{"compound": "simmonsite Na2LiAlF6", "method": "DFT (r2SCAN)", "bulk elastic modulus [GPa]": 66}
{"compound": "La4PdAu", "space_group": "#124", "method": "DFT (r2SCAN)", "bulk elastic modulus [GPa]": 49}
{"compound": "cubic perovskite NdAlO3", "method": "DFT (r2SCAN)", "bulk elastic modulus [GPa]": 219}
{"compound": "HfTi2Ga", "space_group": "#63", "method": "DFT (r2SCAN)", "bulk elastic modulus [GPa]": 120}
{"compound": "CrHf3S8", "space_group": "#166", "method": "r²SCAN+rVV10", "bulk elastic modulus [GPa]": 40}
{"compound": "Nb4InAlC2", "space_group": "#187", "method": "DFT (r2SCAN)", "bulk elastic modulus [GPa]": 176}
{"compound": "Mg2MnN3", "space_group": "#36", "method": "DFT (r2SCAN)", "bulk elastic modulus [GPa]": 113}
{"compound": "Mn2Al3", "space_group": "#2", "method": "DFT (r2SCAN)", "bulk elastic modulus [GPa]": 96}
{"compound": "CaRh2As2", "space_group": "#129", "method": "DFT (r2SCAN)", "bulk elastic modulus [GPa]": 128}
{"compound": "SrCa2Se3", "space_group": "#164", "method": "r²SCAN+rVV10", "bulk elastic modulus [GPa]": 51}
{"compound": "Ni6SiSb", "space_group": "#123", "method": "DFT (r2SCAN)", "bulk elastic modulus [GPa]": 209}
{"compound": "CaFe5As3", "space_group": "P21/m", "method": "DFT (r2SCAN)", "bulk elastic modulus [GPa]": 104}
{"compound": "Ca2InBiAs", "space_group": "#11", "method": "r²SCAN+rVV10", "bulk elastic modulus [GPa]": 48}
{"compound": "CuS2", "space_group": "#12", "method": "DFT (r2SCAN)", "bulk elastic modulus [GPa]": 80, "lab value": "CuS2 (Pa-3): bulk modulus 98.8 GPa (powder, X-ray diffraction to 7 GPa)"}
{"compound": "cementite-type Cr3C", "method": "DFT (r2SCAN)", "bulk elastic modulus [GPa]": 194}
{"compound": "Ca2MgAu2", "space_group": "#127", "method": "DFT (r2SCAN)", "bulk elastic modulus [GPa]": 53}
{"compound": "SrGaH5", "space_group": "#62", "method": "DFT (r2SCAN)", "bulk elastic modulus [GPa]": 27}
{"compound": "CsGa7", "space_group": "R-3m", "method": "DFT (r2SCAN)", "bulk elastic modulus [GPa]": 44}
{"compound": "HfTa2Si", "space_group": "Cmcm", "method": "DFT (r2SCAN)", "bulk elastic modulus [GPa]": 184}
{"compound": "CaIrAl4Si2", "space_group": "#123", "method": "DFT (r2SCAN)", "bulk elastic modulus [GPa]": 102}
{"compound": "Ni2MnGeO6", "space_group": "#146", "method": "r²SCAN+U", "bulk elastic modulus [GPa]": 219}
{"compound": "HfPdIn2", "space_group": "#123", "method": "DFT (r2SCAN)", "bulk elastic modulus [GPa]": 119}
{"compound": "Ba2Sr3Mg3", "space_group": "Immm", "method": "DFT (r2SCAN)", "bulk elastic modulus [GPa]": 14}
{"compound": "SrMg2Ga2", "space_group": "#139", "method": "DFT (r2SCAN)", "bulk elastic modulus [GPa]": 45}